Computed values

[DFT-HSE06] NbV₃Rh₄In₂ (space group Amm2) (remark: doubtful: the average over energy may be far from the value at the Fermi level itself, and can even change the other way): electronic density of states near the Fermi level (within about 0.4 eV) = 0.448 states/eV per atom
[r2SCAN+rVV10] PdGeS₂Se (space group C2/m): average bond length from Se to its 3 closest atoms = 2.419 Å
[DFT (LDA)] Fe5Pt4Pd (space group P4/mmm) (remark: doubtful: it includes the strain energy of another functional's geometry): formation energy per atom = -0.10 eV/atom
[HSE12s] Na2BaSiSe4 (space group I-42m), (100) surface, 3.7 Å film: calculated VBM–CBM gap = 2.64 eV
[SevenNet-l3i5 (machine-learned potential)] MgZnGa4O8 (space group C2/m), neutral O interstitial, 28-atom cell, from the pure elements: defect formation energy = 2.46 eV
[optB86b-vdW] WAlN₂ (space group P3m1): electronic density of states near the Fermi level (within about 0.4 eV) = 0.257 states/eV per atom
[DFT-PBEsol] Sr₂Au (space group I4/mcm), Li_Au defect, 1/8 substitution: substitution energy E_sub = 1.51 eV
[DFT-PBEsol] Be12Ti (space group I4/mmm), Mg substituting for Ti, 1 in 4: substitution energy E_sub = 2.41 eV
[DFT-r2SCAN] Li₅AlS₄ (space group P2₁/m), neutral Alᵢ defect, 40-atom simulation cell, with respect to the elemental phases: defect formation energy = 4.88 eV
[DFT-r2SCAN] (101) Ir₈Pt surface (space group I4/mmm), 10.4 Å thick: surface energy per unit area = 3.00 J m⁻²
[DFT-r2SCAN] Ag₂ZnSiO₄ (space group Pc), As_O defect (site 1 of 4), 1/16 substitution: cell length a = 5.761 Å, unit cell dimension b = 5.384 Å, c-axis lattice parameter = 8.587 Å, mean separation between the doped site and its nearest neighbour (NN) = 2.354 Å, relative variation of the volume per atom = 3.200 %
[DFT-r2SCAN] calcia (space group P6₃/mmc): volume per atom = 16.4 Å^3/atom [expt.: CaO (Fm-3m): volume = 13.92 Å³/atom (298 K, diffraction)]
[DFT-PBEsol] In3Ga2AlN3As3 (space group Cm): electronic density of states near the Fermi level (within about 0.4 eV) = 0.150 states/eV per atom, formation energy referenced to the P31m phases of Ga₅AlN₃As₃ and In₅AlN₃As₃ = -79.44 meV/atom
[DFT (LDA)] TaWSe₄ (space group P-6m2): electronic density of states near the Fermi level (within about 0.4 eV) = 0.384 states/eV per atom
[DFT-HSE06] CaLaPd₂As₂ (space group P-3m1): calculated VBM–CBM gap = 0.00 eV
[DFT-r2SCAN] SrCaHgP₂ (space group Cmc2₁): electron effective mass m* = 0.18 mₑ
[DFT-PBEsol] Mg₂Zn₂SnHg₃Te₈ (space group C2): electronic density of states near the Fermi level (within about 0.4 eV) = 0.115 states/eV per atom, formation energy referenced to the I-42m phases of MgZnHg₂Te₄ and MgZnSn₂Te₄ = 9.234 meV/atom
[DFT-HSE06] (001) Fr₅HF₄ surface (space group I4/m), 9.2 Å thick: slab thickness between the outermost nuclei = 6.357 Å, shortest interatomic distance = 3.008 Å
[DFT-PBEsol] (110) Heusler ScPd₂Ga surface, 11.1 Å thick: electronic density of states near the Fermi level (within about 0.2 eV) = 0.581 states/eV per atom
[DFT-HSE06] (100) cadmium metastannate surface (space group Pnma), 11.2 Å thick: VBM depth below vacuum = 7.26 eV
[rVV10] hafnium triselenide (space group P2₁/m), Pb_Se defect (site 2 of 3), 1/24 substitution: substitution energy E_sub = 0.03 eV
[DFT-r2SCAN] HfTiGe₂O₈ (space group P2), neutral V_O defect (site 3 of 4), 24-atom supercell: average displacement of first-nearest-neighbor atoms away from the defect site = -0.044 Å, largest displacement of a host atom = 0.498 Å
[PBE0] Ag₁₃Al₂Ga₁₁O₂₆ (space group P-1), far configuration (remark: doubtful: it includes the strain energy of another functional's geometry): defect–defect interaction energy (negative if attractive) = -0.005 eV
[optPBE-vdW] Ta₄N₅, (100)-cut slab, around 14 Å in thickness: electronic density of states near the Fermi level (within about 0.2 eV) = 0.307 states/eV per atom
[DFT-PBEsol] Sb6TeSe3 (space group Pm): formation energy per atom = -0.11 eV/atom
[DFT-HSE06] (101) Sr₂Cu surface (space group I4/mcm), 5.1 Å thick: calculated VBM–CBM gap = 0.00 eV
[DFT-PBEsol] Sn2GeTeSe3 (space group Cm): longitudinal wave velocity of the polycrystalline aggregate = 3.326 km/s, transverse sound velocity vt of the polycrystalline aggregate = 1.604 km/s, Debye temperature (elastic) = 180.7 K
[HSEsol] ScHfIrCu (space group F-43m), Mo_Hf defect, 1/8 substitution: electronic density of states near the Fermi level (within about 0.4 eV) = 0.489 states/eV per atom
[r2SCAN+rVV10] Nb2FeB2 (space group P4/mbm), neutral B vacancy, 30-atom cell: electronic density of states near the Fermi level (within about 0.4 eV) = 0.424 states/eV per atom, electron spin polarization in an energy window around EF = 8.73 %, net μ_spin per cell = 11.32 μ_B, largest atomic spin magnetic moment = 2.336 μ_B
[DFT-HSE06] Mg₃YNi₈ (space group R3m), Cd_Mg defect (next to 4 Mg and 12 Ni), 1/12 substitution: electronic density of states near the Fermi level (within about 0.4 eV) = 0.580 states/eV per atom
[r2SCAN+D3(BJ)] Pt5S4Se3Te3 (space group P1), Cl substituting for S (site 4 of 4), 1 in 8: electronic density of states near the Fermi level (within about 0.4 eV) = 0.270 states/eV per atom
[DFT-r2SCAN] SnGeO3 (space group P21/c): harmonic average of the effective mass of holes over crystal directions = 1.294 mₑ